Simulation summary

Sc3CuAl2 in P4/mmm by HSE06 → mean atomic volume 18.8 Å³ per atom
Nb3B4 in Immm, -2.4% biaxial strain in the (100) plane by HSE06 → mean atomic volume 10.0 Å³ per atom [experiment: unstrained Nb3B4 (Immm): volume = 10.97 Å³/atom (diffraction)]
SnSi7 in Pmm2, orthorhombic by r2SCAN → mean atomic volume 21.7 Å³ per atom
HfRuCoSi in F-43m, cubic by OFR2 → mean atomic volume 13.7 Å³ per atom
Sc2AlN3 in Immm, orthorhombic by r2SCAN → mean atomic volume 10.5 Å³ per atom
FePb in Cmmm, orthorhombic by SOGGA11 → mean atomic volume 20.5 Å³ per atom
ZnPd5Al4 in P4/mmm, tetragonal by r2SCAN → mean atomic volume 14.2 Å³ per atom
HgTiO3 in R-3, rhombohedral by vdW-DF3-opt2 → mean atomic volume 12.5 Å³ per atom
FrCs4HBr4 in I4/m, +3% uniaxial strain along [100] by PBEsol → mean atomic volume 45.2 Å³ per atom
CdZn4Se2Te3 in R3m by r2SCAN → mean atomic volume 27.4 Å³ per atom
Al4Se3S3 in P1, triclinic by PET-OMAD-S+D3(BJ) (machine-learned potential) → mean atomic volume 21.7 Å³ per atom
TiZn in Cmmm, orthorhombic by PBEsol → mean atomic volume 14.9 Å³ per atom
ScTiFe4 in F-43m, cubic by r2SCAN+rVV10 (remark: doubtful) → mean atomic volume 13.8 Å³ per atom
B2Al4P5As in P3m1, trigonal, +0.75% biaxial strain in the (0001) plane by AM05 → mean atomic volume 18.1 Å³ per atom
RbAgSb2S4 in C2, monoclinic by MACE-MPA-0 (machine-learned potential) → mean atomic volume 33.0 Å³ per atom
MnFe2Al in Fm-3m, cubic by PBEsol (remark: not the ground state) → mean atomic volume 11.0 Å³ per atom